Simulation summary

With WC, we obtain for Tl5Br3I2 [C2/m] (remark: doubtful: it includes the strain energy of another functional's geometry) a formation energy of -0.8 eV/atom.
With PET-OMat-S (machine-learned potential), we obtain for cadmium mercury thallium chloride (Cd₃HgTl₄Cl₄) [I4̄2m, tetragonal] (biaxially strained by -1.2% in the (001) plane) a cell volume per atom of 32 Å³/atom.
With DFT-r2SCAN, we obtain for Ba2CN2BrI [Cm] a cell volume per atom of 29 Å³/atom.
Calculations on potassium gold fluoride (K₂AuF) [R3̄m, rhombohedral] with DFT-PBEsol yield a cell volume per atom of 25 Å³/atom.
Calculations on HfS2 [R-3m] (at 1 GPa) with r²SCAN+D3(BJ) yield a cell volume per atom of 22 Å³/atom.
Calculations on TiAgAl2 [P4/mmm] with MS2 yield an electronic density of states near the Fermi level (within about 0.2 eV) of 0.498 states/eV per atom and a mean Fermi speed of 4.184 10⁵ m/s.
Calculations on indium sulfide (InS) [R3̄m, rhombohedral] ([112̄0]–[0001] shear strain: +3%) with HSE06+D3 (remark: without LO-TO splitting) yield a highest-frequency Γ mode without LO–TO splitting of 299 cm⁻¹. Experimentally, unstrained InS (Pnnm) has a highest zone-centre phonon of 317.6 cm⁻¹ (single crystal, 300 K, Raman scattering).
With DFT-r2SCAN, we obtain for BeInAlSe4 [I-4] a static k value of 9.
With SCAN, we obtain for AlTa₃C₂ MAX phase (external pressure of 8 GPa) an electronic density of states near the Fermi level (within about 0.4 eV) of 0.159 states/eV per atom.
Calculations on osmium ruthenium antimonide (OsRuSb₄) [P2/m, monoclinic] with DFT-r2SCAN yield a density ρ of 9.977 g/cm^3, a nearest-neighbor distance averaged over all atoms of 2.643 Å, a lattice parameter a of 5.971 Å, a unit-cell parameter b of 3.229 Å, a unit cell dimension c of 6.718 Å and an angle β between the conventional lattice vectors a and c of 90.07 deg.
Calculations on C2Si3 [Cm] with DFT-PBEsol (remark: without LO-TO splitting) yield a highest-frequency Γ mode without LO–TO splitting of 1001 cm⁻¹.
With DFT-r2SCAN, we obtain for Sc2GaN3 [I4/mmm] (+1% biaxial strain in the (001) plane) a cell volume per atom of 11 Å³/atom.
With DFT-r2SCAN, we obtain for HgZn3STe3 [P3m1] a frequency of the lowest Γ-point optical mode (negative values denote imaginary frequencies) of 21.92 cm⁻¹.
With TPSS, we obtain for W2MoPt [P4/mmm] an electronic density of states near the Fermi level (within about 0.2 eV) of 0.775 states/eV per atom and a mean Fermi speed of 6.197 10⁵ m/s.
Calculations on B₃AlP₃As [Pmm2, orthorhombic] with PET-OMat-S (machine-learned potential) yield a cell volume per atom of 14 Å³/atom.
Calculations on Ge₅Sn [P3m1, trigonal] with DFT-HSE06 yield an electronic density of states near the Fermi level (within about 0.2 eV) of 0.011 states/eV per atom.
Calculations on GeSi4C5 [I-4] with DFT-r2SCAN yield a cell volume per atom of 11 Å³/atom.
Calculations on Mg3BeSe2Te2 [R3m] with LDA+U yield a hole effective mass (harmonic mean over directions) of 0.463 m₀.
With DFT-PBEsol, we obtain for indium gallium aluminum antimonide (InGa₂AlSb₄) [I4̄2m, tetragonal] a frequency of the lowest Γ-point optical mode (negative values denote imaginary frequencies) of 45.95 cm⁻¹.
Calculations on KCoS2 [R3m] with mBEEF yield a formation energy of -0.8 eV/atom.
With SOGGA, we obtain for Ga₅P₂As₃ [C2, monoclinic] a formation energy of -0.3 eV/atom.
Calculations on KCo2As2 [I4/mmm] with DFT-r2SCAN yield an electronic density of states near the Fermi level (within about 0.2 eV) of 0.411 states/eV per atom, an intraband plasma frequency ω_p (isotropic average) of 3.159 eV, a basal-plane Drude plasma energy ħω_p of 3.723 eV, a c-axis Drude plasma frequency of 1.493 eV, a direction-averaged resistivity scaling figure of merit (ρ_0λ) of 23.15 10⁻¹⁶ Ω m² and a product of resistivity and electron mean free path in the ab plane of 16.51 10⁻¹⁶ Ω m².
With PET-OMat-S (machine-learned potential), we obtain for cubic TiS2 [Fd-3m] (+6.75% shear strain between [110] and [001]) an energy difference ΔE with respect to the unstrained lattice of 9.314 meV/atom and a σ_shear of 2.286 GPa.
With DFT-r2SCAN, we obtain for Ge3STe2 [Cm] an effective mass of electrons of 0.21 m₀.